Calculated properties

| crystal | symmetry | system | theory | remark | result | measured |
|---|---|---|---|---|---|---|
| PtHg3Se3Te | P4/mmm | - | PBEsol | - | volume per atom 22.4 Å3/atom | - |
| Mo4InSe8 | F-43m | - | PBEsol | - | net magnetization 0.07 Bohr magnetons per atom | - |
| Ta2WVP4 | P3m1 | - | PBEsol | - | crystal density 10.27 g/cm3; mean nearest-neighbor separation 2.445 Å; lattice parameter along the a axis 3.228 Å; cell parameter along the c axis 12.90 Å; mean bond length between the V site and its 6 nearest neighbours 2.384 Å | - |
| LuAgS2 | I41/amd | +1.6% biaxial strain in the (100) plane, other dimensions held | r2SCAN | - | average electron effective mass 0.28 mₑ | - |
| aluminum nitride | F-43m | - | PBE | without LO-TO splitting | maximum zone-center phonon frequency (no LO-TO splitting) 636 cm⁻¹ | AlN (F-43m): highest zone-centre phonon 646 cm⁻¹ (film, infrared spectroscopic ellipsometry) |
| Cu2ZnSnSSe3 | Cm | biaxially strained by +1% in the (001) plane | PET-OMat-S (machine-learned potential) | - | strain energy per atom 1.021 meV/atom; average in-plane stress (σ_xx + σ_yy)/2 (tensile > 0) 0.683 GPa | - |
| InGaAl2P4 | Cm | - | PBEsol | - | computed energy band gap 1.36 eV | - |
| Sr2ZrTiO6 | I4/m | biaxially strained by +3% in the (110) plane | PBE | doubtful | m_h* (harmonic average over directions) 1.874 mₑ | - |
| L11 NiCu | R-3m | - | LDA | - | average Fermi velocity 3.347 10⁵ m/s | - |
| 1T-platinum diselenide | - | biaxially strained by +1.5% in the (0001) plane | PBE+D3(BJ) | - | N(E) within ~0.2 eV of E_F 0.246 states/eV per atom; average Fermi velocity 4.868 10⁵ m/s | - |
| Sc3AlN4 | Cmmm | +1.6% biaxial strain in the (001) plane | PBEsol | - | strain energy per atom 7.583 meV/atom; average in-plane stress (σ_xx + σ_yy)/2 (tensile > 0) 7.358 GPa | - |
| Ba2CuTeO6 | I4/mmm | biaxially strained by +3% in the (110) plane | PBEsol | - | (110) out-of-plane strain -2.669 % | - |
| CuAu-ordered Ga0.5Al0.5N | - | - | PBEsol | - | computed minimum vertical band gap 2.798 eV | - |
| SnZr2S6 | - | freestanding sheet | WC | - | ionisation energy 6.58 eV | - |
| Nb2TiVO8 | Cm | biaxially strained by -2.4% in the (001) plane | MACE-MPA-0 (machine-learned potential) | - | volume per atom 13.1 Å3/atom | - |
| ZrGeO4 | P-4m2 | - | MACE-MPA-0 (machine-learned potential) | - | lowest ω_opt(Γ) (< 0 if imaginary) -69.06 cm⁻¹ | - |
| Cs4BiTaCl12 | P-3m1 | - | PBE | doubtful | average electron effective mass 4.03 mₑ | - |
| CuAl3 | Pm-3m | - | PBEsol | - | compression modulus 100 GPa | - |
| ordered Ge0.8Si0.2 | C2/m | biaxially strained by -0.8% in the (100) plane | PBE | - | strain energy per atom 1.493 meV/atom; average in-plane stress (σ_xx + σ_yy)/2 (tensile > 0) -1.253 GPa | - |
| GeSSe | P3m1 | - | PBE+D3(BJ) | - | Hill shear modulus 22.40 GPa; isotropic Young's modulus in the Voigt–Reuss–Hill (VRH) scheme 56.55 GPa; single-crystal elastic constant C11 127.5 GPa; single-crystal elastic constant C12 42.62 GPa; single-crystal elastic constant C13 16.08 GPa; single-crystal elastic constant C33 34.34 GPa | - |
| Si2P2O | Cmc21 | +2% biaxial strain in the (001) plane | HSE06 | - | computed energy band gap 2.40 eV | - |
| CaGaGeH | P3m1 | -1% biaxial strain in the (0001) plane | LDA | - | volume per atom 16.2 Å3/atom | unstrained CaGaGeH (P3m1): volume 17.90 Å³/atom (diffraction) |
| ordered GeSe0.25Te0.75 | C2/m | under 2 GPa | PET-MAD-S 1.6 (machine-learned potential) | - | volume per atom 24.7 Å3/atom | - |
| Pd2GeBi | Cm | - | PBEsol | doubtful: it includes the strain energy of another functional's geometry | formation enthalpy -0.25 eV/atom | - |
| cubic perovskite SnHfO3 | - | - | MACE-MPA-0 (machine-learned potential) | - | volume per atom 14.2 Å3/atom | - |
| LaLuAl2O6 | Pmma | ordering with Pmma symmetry, 67% of pairs unlike | MACE-MPA-0 (machine-learned potential) | - | formation enthalpy -3.43 eV/atom | - |
| CrMoN2 | Pmm2 | - | MACE-MPA-0 (machine-learned potential) | - | volume per atom 9.1 Å3/atom | - |
| ordered Sc0.6In0.4N | I4/mmm | - | revTPSS | - | volume per atom 12.0 Å3/atom | - |
| Si5GeN8 | Cc | -2.4% uniaxial strain along [100] | GFN1-xTB (tight binding) | - | average electron effective mass 0.98 mₑ | - |
| Ag3Cu3Sn2 | Pmm2 | biaxially strained by -0.75% in the (100) plane | PBE | doubtful | strain energy per atom 0.419 meV/atom | - |
| SnPbCd2Zn4Te8 | Pm | biaxially strained by +1.2% in the (010) plane | PBE | - | volume per atom 34.4 Å3/atom | - |
| In2AlGaO6 | R3 | - | MACE-MPA-0 (machine-learned potential) | without LO-TO splitting | maximum zone-center phonon frequency (no LO-TO splitting) 628 cm⁻¹ | - |